Relaxed structures from a DFT study of Er on Al's site in AlF3 (R-3c)

They can include metastable forms and reference structures, such as a clean host or a free molecule. Learned potentials proposed many of the starting structures, and made any amorphous part.

A periodic cell (Al15ErF48), relaxed in r2SCAN with forces of up to 0.30 eV/Å left:
64
Lattice="-4.884 -8.4593 0 -9.768 0 0 -4.884 -2.8198 -8.323" pbc="T T T"
F -14.255 -9.884 -7.267
F -11.157 -8.155 -7.326
F -16.08 -8.088 -7.267
F -13.615 -7.403 -7.268
F -6.89 -5.587 -7.329
F -11.244 -3.177 -7.322
F -8.745 -7.278 -7.227
F -11.695 -5.703 -7.229
F -8.854 -3.938 -7.232
F -9.083 -9.691 -7.133
F -13.615 -4.204 -7.135
F -6.599 -3.024 -7.138
Al -14.649 -8.458 -6.244
Al -9.75 -8.378 -6.187
Al -12.145 -4.283 -6.187
Al -7.401 -4.257 -6.189
F -5.869 -4.567 -5.251
F -15.687 -9.498 -5.211
F -10.78 -9.546 -5.241
F -13.23 -8.836 -5.211
F -15.033 -7.04 -5.211
F -10.282 -7.008 -5.194
F -8.322 -5.404 -5.197
F -10.692 -4.507 -5.195
F -12.643 -2.801 -5.249
F -8.357 -8.693 -5.069
F -13.112 -5.331 -5.066
F -7.822 -2.894 -5.069
Al -14.649 -5.639 -4.163
Al -9.766 -5.639 -4.163
Al -12.208 -1.41 -4.163
Al -7.324 -1.41 -4.162
F -11.711 -8.386 -3.255
F -6.419 -5.948 -3.26
F -11.175 -2.586 -3.256
F -6.889 -8.478 -3.076
F -8.839 -6.772 -3.131
F -13.662 -6.712 -3.075
F -11.21 -5.876 -3.129
F -9.249 -4.271 -3.132
F -4.499 -4.238 -3.114
F -6.303 -2.443 -3.113
F -3.846 -1.78 -3.114
F -8.752 -1.733 -3.082
Al -12.131 -7.021 -2.136
Al -7.386 -6.995 -2.139
Al -9.782 -2.902 -2.138
Al -4.882 -2.821 -2.082
F -12.933 -8.254 -1.187
F -5.915 -7.075 -1.192
F -10.449 -1.59 -1.19
F -10.678 -7.342 -1.094
F -7.835 -5.576 -1.098
F -10.786 -4.004 -1.099
F -5.916 -3.876 -1.057
F -3.452 -3.191 -1.058
F -5.276 -1.395 -1.059
F -8.287 -8.103 -1.005
F -12.643 -5.692 -0.997
F -8.373 -3.123 -1
Al -9.765 -8.459 -0.001
Al -12.207 -4.23 -0.002
Al -7.324 -4.23 -0.001
Er -9.767 0 -0.002

A periodic cell (Al37ErF114), relaxed in r2SCAN:
152
Lattice="0 0 -12.4844 7.326 9.8692 4.1615 12.21 -1.4099 -4.1615" pbc="T T T"
F 12.854 0.166 -15.445
Al 12.231 1.499 -14.489
F 6.333 0.319 -13.512
F 11.19 0.359 -13.521
F 8.75 1.051 -13.522
F 11.739 2.871 -13.489
F 13.638 1.172 -13.392
Al 4.877 0.007 -12.483
Al 9.757 0.002 -12.467
Al 12.214 4.264 -12.459
F 3.429 -0.363 -11.451
F 8.331 3.138 -11.456
F 5.887 3.882 -11.458
F 10.784 -1.049 -11.436
F 8.328 -0.31 -11.405
F 5.287 1.408 -11.432
F 10.188 1.424 -11.444
F 3.434 3.165 -11.437
F 13.227 3.179 -11.437
F 10.771 3.928 -11.431
F 15.666 3.902 -11.442
F 12.646 5.663 -11.433
F 15.57 7.341 -11.394
F 17.849 8.227 -11.282
Al 4.866 2.831 -10.407
Al 9.766 2.833 -10.407
Al 14.662 2.828 -10.4
Al 12.212 7.071 -10.401
Al 17.005 7.022 -10.326
F 2.041 -0.001 -9.359
F 6.867 0.013 -9.376
F 11.809 0.006 -9.371
F 3.86 1.765 -9.361
F 8.744 1.765 -9.371
F 13.653 1.759 -9.362
F 6.302 2.504 -9.374
F 11.222 2.502 -9.402
F 4.436 4.225 -9.352
F 9.337 4.239 -9.367
F 14.208 4.224 -9.352
F 6.311 5.875 -9.415
F 11.19 5.994 -9.375
F 8.727 6.718 -9.356
F 11.783 8.477 -9.37
F 16.063 5.911 -9.327
F 13.632 6.713 -9.349
F 16.586 8.405 -9.23
Al 2.449 1.418 -8.306
Al 7.298 1.43 -8.349
Al 12.206 1.421 -8.339
Al 4.893 5.641 -8.322
Al 9.772 5.648 -8.324
Al 14.62 5.626 -8.297
F 10.688 1.118 -7.415
F 3.465 0.334 -7.283
F 8.266 0.323 -7.318
F 13.231 0.358 -7.286
F 1.025 1.056 -7.274
F 5.878 1.086 -7.295
F 7.745 2.83 -7.297
F 12.612 2.816 -7.282
F 10.769 4.544 -7.295
F 15.632 4.544 -7.27
F 5.902 4.585 -7.273
F 8.349 5.312 -7.277
F 13.192 5.3 -7.272
F 15.053 7.045 -7.275
F 5.297 7.081 -7.29
F 13.207 8.796 -7.279
F 2.894 2.812 -7.244
F 10.278 6.993 -7.232
F 8.37 8.524 -7.122
Al 9.7 0.063 -6.319
Al 0 0 -6.242
Al 4.896 -0.004 -6.246
Al 7.345 4.239 -6.246
Al 12.191 4.221 -6.238
Al 9.835 8.396 -6.166
Al 14.64 8.464 -6.238
F 11.166 -0.065 -5.363
F 9.258 1.467 -5.253
F 6.329 -0.337 -5.206
F 4.483 1.415 -5.21
F 14.239 1.38 -5.195
F 11.187 3.147 -5.207
F 6.343 3.159 -5.213
F 3.904 3.916 -5.215
F 8.767 3.916 -5.189
F 13.634 3.875 -5.211
F 6.924 5.644 -5.202
F 11.791 5.63 -5.187
F 16.642 5.648 -5.241
F 13.658 7.374 -5.189
F 18.511 7.404 -5.21
F 6.304 8.102 -5.198
F 11.269 8.136 -5.167
F 16.071 8.125 -5.201
F 8.848 7.341 -5.069
Al 4.916 2.834 -4.187
Al 9.764 2.812 -4.16
Al 14.643 2.818 -4.162
Al 17.087 7.042 -4.179
Al 7.329 7.039 -4.145
Al 12.238 7.029 -4.136
F 2.95 0.055 -3.254
F 3.473 2.548 -3.157
F 7.752 -0.017 -3.114
F 5.904 1.747 -3.135
F 10.809 1.742 -3.128
F 8.346 2.466 -3.11
F 13.225 2.585 -3.069
F 5.328 4.236 -3.133
F 10.199 4.22 -3.117
F 15.1 4.235 -3.133
F 8.314 5.957 -3.082
F 13.234 5.956 -3.11
F 5.882 6.7 -3.122
F 10.792 6.694 -3.114
F 15.676 6.695 -3.123
F 12.668 8.447 -3.108
F 7.727 8.454 -3.113
F 17.494 8.461 -3.125
Al 2.53 1.437 -2.157
Al 7.324 1.389 -2.083
Al 4.874 5.632 -2.084
Al 9.77 5.627 -2.077
Al 14.67 5.628 -2.077
F 1.686 0.232 -1.202
F 3.966 1.119 -1.091
F 6.889 2.797 -1.051
F 8.765 4.531 -1.053
F 14.249 7.052 -1.052
F 11.208 8.77 -1.079
F 3.87 4.558 -1.043
F 13.65 4.577 -1.026
F 6.309 5.281 -1.047
F 11.205 5.322 -1.028
F 16.102 5.295 -1.047
F 9.348 7.036 -1.04
F 16.107 8.822 -1.033
F 8.752 9.509 -1.048
Er 0.002 0.001 0
Al 7.322 4.196 -0.025
Al 9.779 8.458 -0.017
Al 14.659 8.453 -0.001
F 5.899 7.288 0.908
F 7.797 5.588 1.005
F 10.785 7.408 1.038
F 8.346 8.101 1.037
F 13.203 8.14 1.028
Al 7.305 6.96 2.004
F 6.683 8.293 2.96

A periodic cell (Al15ErF48), relaxed in HSE06 with forces of up to 0.14 eV/Å left:
64
Lattice="-4.884 -8.4593 0 -9.768 0 0 -4.884 -2.8198 -8.323" pbc="T T T"
F -14.267 -9.885 -7.267
F -16.075 -8.078 -7.267
F -11.148 -8.15 -7.33
F -13.607 -7.418 -7.268
F -6.902 -5.582 -7.332
F -11.248 -3.19 -7.333
F -8.74 -7.281 -7.226
F -11.701 -5.709 -7.225
F -8.858 -3.93 -7.226
F -9.088 -9.687 -7.127
F -13.61 -4.206 -7.127
F -6.603 -3.027 -7.127
Al -14.65 -8.46 -6.245
Al -9.746 -8.376 -6.185
Al -12.145 -4.287 -6.186
Al -7.406 -4.256 -6.186
F -10.793 -9.54 -5.254
F -5.873 -4.578 -5.255
F -12.63 -2.799 -5.255
F -15.693 -9.485 -5.21
F -13.237 -8.852 -5.213
F -15.013 -7.041 -5.212
F -10.275 -7.007 -5.196
F -8.327 -5.396 -5.195
F -10.696 -4.515 -5.195
F -8.364 -8.697 -5.059
F -13.114 -5.323 -5.058
F -7.816 -2.897 -5.06
Al -14.65 -5.64 -4.163
Al -9.766 -5.64 -4.163
Al -12.208 -1.41 -4.163
Al -7.324 -1.41 -4.162
F -11.715 -8.382 -3.266
F -6.418 -5.955 -3.267
F -11.168 -2.583 -3.266
F -6.901 -8.48 -3.07
F -8.836 -6.763 -3.13
F -13.658 -6.7 -3.071
F -11.205 -5.883 -3.13
F -9.257 -4.273 -3.13
F -4.518 -4.237 -3.114
F -6.294 -2.428 -3.112
F -3.839 -1.794 -3.116
F -8.74 -1.739 -3.071
Al -12.126 -7.024 -2.139
Al -7.386 -6.991 -2.14
Al -9.785 -2.903 -2.14
Al -4.882 -2.819 -2.08
F -12.929 -8.251 -1.197
F -5.921 -7.073 -1.199
F -10.445 -1.594 -1.197
F -10.673 -7.348 -1.099
F -7.83 -5.57 -1.099
F -10.792 -3.999 -1.099
F -5.924 -3.862 -1.058
F -3.456 -3.201 -1.059
F -5.264 -1.394 -1.059
F -8.283 -8.087 -0.992
F -12.628 -5.697 -0.994
F -8.384 -3.132 -0.995
Al -12.208 -4.229 -0.001
Al -7.323 -4.23 -0.001
Er -9.765 0 -0.001
Al -4.882 0 -0.002

A periodic cell (Al15ErF48), relaxed in DD-RSH-CAM:
64
Lattice="-4.884 -8.4593 0 -9.768 0 0 -4.884 -2.8198 -8.323" pbc="T T T"
F -11.077 -8.07 -7.363
F -7.007 -5.56 -7.363
F -11.215 -3.291 -7.364
F -14.414 -9.886 -7.268
F -16.004 -7.953 -7.268
F -13.536 -7.541 -7.271
F -8.671 -7.365 -7.197
F -11.809 -5.727 -7.194
F -8.82 -3.828 -7.195
F -9.165 -9.697 -7.1
F -13.579 -4.132 -7.1
F -6.554 -3.092 -7.101
Al -14.65 -8.459 -6.244
Al -9.75 -8.375 -6.179
Al -12.142 -4.285 -6.178
Al -7.406 -4.259 -6.178
F -10.864 -9.454 -5.273
F -5.913 -4.684 -5.275
F -12.518 -2.779 -5.276
F -15.769 -9.357 -5.213
F -13.31 -8.98 -5.215
F -14.867 -7.038 -5.216
F -10.197 -7.004 -5.195
F -8.368 -5.332 -5.194
F -10.731 -4.583 -5.195
F -8.441 -8.783 -5.027
F -13.15 -5.213 -5.025
F -7.705 -2.92 -5.026
Al -14.65 -5.639 -4.163
Al -9.766 -5.64 -4.163
Al -12.208 -1.41 -4.163
Al -7.324 -1.41 -4.162
F -11.827 -8.359 -3.299
F -6.381 -6.066 -3.301
F -11.091 -2.496 -3.298
F -8.801 -6.697 -3.131
F -13.619 -6.595 -3.051
F -11.164 -5.948 -3.132
F -9.334 -4.275 -3.131
F -4.665 -4.241 -3.109
F -6.221 -2.299 -3.11
F -3.762 -1.922 -3.112
F -8.668 -1.825 -3.052
F -7.013 -8.5 -3.05
Al -12.127 -7.021 -2.147
Al -7.39 -6.993 -2.147
Al -9.781 -2.905 -2.147
Al -4.882 -2.82 -2.081
F -12.978 -8.187 -1.224
F -5.952 -7.147 -1.226
F -10.367 -1.583 -1.225
F -10.711 -7.451 -1.131
F -7.723 -5.552 -1.132
F -10.861 -3.914 -1.129
F -5.996 -3.738 -1.054
F -3.528 -3.326 -1.057
F -5.117 -1.393 -1.057
F -8.316 -7.989 -0.961
F -12.525 -5.719 -0.963
F -8.455 -3.209 -0.963
Er -14.649 -8.459 -0.002
Al -12.208 -4.23 -0.001
Al -7.324 -4.23 -0.001
Al -4.882 0 -0.001

A periodic cell (Al15ErF48, charge +1, net moment 1 μB), relaxed in DD-RSH-CAM with forces of up to 0.20 eV/Å left:
64
Lattice="-4.884 -8.4593 0 -9.768 0 0 -4.884 -2.8198 -8.323" pbc="T T T"
Al -14.65 -11.272 -8.318
Al -7.534 -7.078 -8.143
F -13.614 -7.487 -7.367
F -11.213 -3.306 -7.373
F -14.447 -9.847 -7.293
F -11.162 -8.117 -7.317
F -7.064 -5.577 -7.347
F -9.222 -9.698 -7.182
F -16.082 -7.914 -7.22
F -11.821 -5.745 -7.205
F -8.826 -3.796 -7.158
F -8.849 -7.322 -7.117
F -13.574 -4.137 -7.106
F -6.564 -3.09 -7.073
Al -14.639 -8.432 -6.257
Al -9.82 -8.439 -6.158
Al -12.134 -4.295 -6.186
Al -7.431 -4.236 -6.134
F -10.823 -9.557 -5.274
F -13.24 -8.946 -5.294
F -5.932 -4.681 -5.27
F -12.478 -2.784 -5.274
F -15.742 -9.331 -5.209
F -14.831 -7.025 -5.22
F -8.381 -5.363 -5.2
F -10.724 -4.616 -5.203
F -8.451 -8.818 -5.066
F -10.26 -7.072 -5.14
F -13.148 -5.194 -5.021
F -7.734 -2.907 -4.963
Al -17.08 -9.866 -4.187
Al -12.155 -9.813 -4.194
Al -9.777 -5.682 -4.18
Al -4.879 -5.625 -4.16
F -11.784 -8.304 -3.331
F -6.374 -6.082 -3.307
F -10.989 -2.461 -3.316
F -9.296 -4.263 -3.169
F -7.016 -8.517 -3.054
F -8.808 -6.702 -3.128
F -11.141 -5.879 -3.068
F -4.681 -4.225 -3.108
F -6.237 -2.26 -3.072
F -3.715 -1.955 -3.105
F -8.638 -1.59 -3.083
F -13.596 -6.553 -3.032
Al -9.561 -2.792 -2.348
Al -7.389 -7 -2.156
Al -12.121 -7.01 -2.147
Al -4.873 -2.814 -2.078
F -13.014 -8.149 -1.228
F -5.947 -7.197 -1.245
F -10.726 -7.458 -1.134
F -7.703 -5.553 -1.149
F -10.774 -3.965 -1.088
F -8.354 -3.203 -1.114
F -10.354 -1.902 -1.105
F -8.318 -7.981 -0.957
F -5.936 -3.762 -1.019
F -3.486 -3.342 -1.04
F -5.079 -1.401 -1.043
F -12.459 -5.648 -0.925
Al -7.304 -4.244 -0.013
Er -9.809 -0.073 -0.015

A periodic cell (Al15ErF48, charge +1, net moment 1 μB), relaxed in HSE06 with forces of up to 0.11 eV/Å left:
64
Lattice="-4.884 -8.4593 0 -9.768 0 0 -4.884 -2.8198 -8.323" pbc="T T T"
Al -14.655 -11.276 -8.319
Er -4.895 -2.841 -8.292
Al -7.47 -7.034 -8.198
F -11.264 -3.206 -7.351
F -14.302 -9.858 -7.284
F -11.187 -8.2 -7.322
F -16.102 -8.018 -7.261
F -13.64 -7.392 -7.339
F -6.957 -5.575 -7.303
F -9.1 -9.689 -7.174
F -8.857 -7.261 -7.181
F -11.705 -5.732 -7.232
F -8.869 -3.9 -7.187
F -13.611 -4.234 -7.143
F -6.611 -3.026 -7.11
Al -14.637 -8.434 -6.26
Al -9.793 -8.417 -6.168
Al -12.135 -4.304 -6.191
Al -7.431 -4.232 -6.14
F -10.759 -9.611 -5.256
F -13.191 -8.834 -5.269
F -12.601 -2.8 -5.267
F -15.68 -9.455 -5.22
F -10.333 -7.059 -5.17
F -14.977 -7.03 -5.218
F -8.337 -5.426 -5.198
F -5.89 -4.57 -5.248
F -10.685 -4.543 -5.199
F -8.371 -8.712 -5.083
F -13.109 -5.305 -5.049
F -7.841 -2.881 -5.002
Al -17.082 -9.871 -4.19
Al -12.168 -9.819 -4.186
Al -9.774 -5.695 -4.184
Al -4.881 -5.628 -4.16
F -11.697 -8.34 -3.285
F -6.415 -5.99 -3.276
F -11.065 -2.567 -3.293
F -9.203 -4.312 -3.154
F -6.888 -8.527 -3.051
F -8.839 -6.802 -3.139
F -11.179 -5.84 -3.088
F -4.541 -4.223 -3.114
F -6.316 -2.386 -3.084
F -3.802 -1.824 -3.121
F -8.732 -1.571 -3.073
F -13.644 -6.656 -3.043
Al -9.6 -2.865 -2.328
Al -12.124 -7.007 -2.138
Al -7.386 -7.015 -2.148
Al -4.883 -2.81 -2.084
F -12.979 -8.214 -1.199
F -5.912 -7.148 -1.211
F -10.689 -7.357 -1.102
F -7.81 -5.576 -1.125
F -8.327 -3.112 -1.092
F -10.506 -1.905 -1.061
F -5.239 -1.397 -1.054
F -8.279 -8.091 -0.978
F -12.543 -5.616 -0.98
F -5.894 -3.875 -1.043
F -10.738 -3.828 -1.028
F -3.443 -3.202 -1.045
Al -7.304 -4.248 -0.014
